When PtHf12Sn3O32 (C2) is calculated with r2SCAN, the bulk modulus is 194 GPa.

When the O interstitial (O_i) in monoclinic Cu10Hg3Zn2Sn5S20 (C2) is calculated with r2SCAN, against HSE06's band edges, the acceptor ionization energy is 0.61 eV and the ionisation energy of the defect's deepest level with respect to the closer band edge is 0.25 eV.

When tetragonal K4ZrS4 (P4_2/nmc) is calculated with r2SCAN+rVV10, the ρ is 2.26 g/cm^3, the energy above the convex hull of competing phases is 8 meV per atom and the atomisation energy per atom is 4.04 eV atom⁻¹.

We ran HSE06 on cubic Ag4Sn3Se8 (P4_132) and found that its calculated minimum direct energy gap is 0.14 eV.

We ran r2SCAN on tetragonal Zr4CoBi2 (I4/mcm) and found that its ΔHf is -0.42 eV atom⁻¹.

When orthorhombic HfPd5 (Cmmm) is calculated with r2SCAN+rVV10, the degree of elongation of the equilibrium particle shape is 1.01, the flatness of the equilibrium crystal habit is 1.16, the surface energy weighted by Wulff facet area fractions is 2.068 J/m², the ΔEf (5 nm particle) is -0.394 eV atom⁻¹ and the sphericity of the equilibrium crystal shape is 0.94.

When LiCuSnO4 (C2/m) is calculated with r2SCAN, the site magnetic moment (max.) is 0.99 μ_B, the magnetic polarization J is 0.00 T and the energetic preference for ferromagnetism over the lowest-lying alternative ordering is -37 meV per magnetic atom.

When CaTi(BO3)2 (R-3) is calculated with r2SCAN, the electronic contribution to the dielectric constant from r2SCAN is 3.81.

We ran r2SCAN on a neutral C-site vacancy (v_C) in trigonal VCrGeC (P-3m1) (C-rich conditions) and found that its defect formation energy is 1.66 eV.

We ran HSE06+D3 on chalcopyrite AgGaTe2 and found that its calculated minimum direct energy gap is 1.39 eV, its calculated Eg^SOC is 1.17 eV, its ρ is 6.15 g/cm^3 and its energy above the convex hull of competing phases is -19 meV per atom. Experimentally, it has a band gap of 1.32 eV (chalcopyrite, 298 K, direct), a band gap of 1.32 eV and a density of 6.05 g/cm³ (chalcopyrite, X-ray).

When chalcopyrite BeSnP2 is calculated with r2SCAN, the ρ is 3.96 g/cm^3, the energy above the convex hull of competing phases is 5 meV per atom and the atomisation energy per atom is 3.75 eV atom⁻¹.

When rhombohedral Sn4P3 (R-3m) is calculated with r2SCAN+rVV10, the magnetization M is 0.00 Bohr magnetons per atom.

We ran the study of a defect (r2SCAN+rVV10, against HSE06's band edges) on P on Se's site in HgZn3Se4 (Pmn21) and found that its defect formation energy for a midgap Fermi level, minimized over the allowed atomic chemical potentials is 1.00 eV and its ΔHf of the defect at EF = E_VBM + Eg/2 on its energetically preferred site, in its most favorable growth limit is 0.94 eV.

When monoclinic TmY3Bi8Ta4O28 (P2/m) is calculated with r2SCAN (remark: 4f moments left out), the magnetization M is 0.00 Bohr magnetons per atom.

We ran RPBE on tetragonal Nb2Mo (I4/mmm) and found that its energy of hydrogen adsorption with the revised Perdew–Burke–Ernzerhof (RPBE) functional is -0.73 eV and its DFT-RPBE adsorption energy of atomic hydrogen minus that of OH is 0.55 eV.

We ran r2SCAN on hexagonal Zr5InBi3 (P6_3/mcm) and found that its magnetization M is 0.00 Bohr magnetons per atom.